Calculated properties

## orthorhombic tridymite (SiO2) (C2221), +3% biaxial strain in the (100) plane
BKS (force field) results
volume per atom: 16 Å³ per atom
observed: unstrained SiO2 (C2221): volume 15.08 Å³/atom (diffraction)

## titanium dioxide (Pnma), (001) in-plane biaxial strain of -3%
GFN1-xTB (tight binding) results
remark: doubtful: it relaxed to a cell whose proportions differ from the given one's by over 8%
volume per atom: 14 Å³ per atom
observed: unstrained TiO2 (P42/mnm): volume 10.39 Å³/atom (300 K, diffraction)

## YNbO4 (P-4m2)
MACE-MPA-0+D3(BJ) (machine-learned potential) results
volume per atom: 12 Å³ per atom
observed: YNbO4 (C2/c): volume 12.36 Å³/atom (diffraction)

## SiGa (I-4m2)
PET-OMAD-S (machine-learned potential) results
volume per atom: 17 Å³ per atom

## Pb<sub>6</sub>Sn<sub>2</sub>Se<sub>3</sub>Te<sub>5</sub> (Amm2), (001) in-plane biaxial strain of +0.5%
GFN1-xTB (tight binding) results
volume per atom: 28 Å³ per atom

## Sr<sub>2</sub>NbTiO<sub>6</sub> (P4/mmm), (001) in-plane biaxial strain of +1.5%
PET-OMAD-S (machine-learned potential) results
volume per atom: 13 Å³ per atom

## Cs<sub>2</sub>InBiBrCl<sub>5</sub> (I4mm), -2.25% [001] uniaxial strain
GGA-PBE results
volume per atom: 38 Å³ per atom

## cubic CsMnF3 (Pm-3m)
PBE+U results
volume per atom: 17 Å³ per atom

## Ge5SiN8 (I-4)
PET-OMAD-S (machine-learned potential) results
volume per atom: 11 Å³ per atom

## HfZrTi<sub>2</sub>Si<sub>8</sub> (Cm), (001) in-plane biaxial strain of +1%
GGA-PBE results
volume per atom: 16 Å³ per atom

## beta-tantalum (P4<sub>2</sub>/mnm)
GGA-PBEsol results
volume per atom: 18 Å³ per atom
observed: Ta (P-421m): volume 18.34 Å³/atom (diffraction)

## indium (Pm-3m)
r²SCAN results
volume per atom: 28 Å³ per atom
observed: In (I4/mmm): volume 25.49 Å³/atom (diffraction)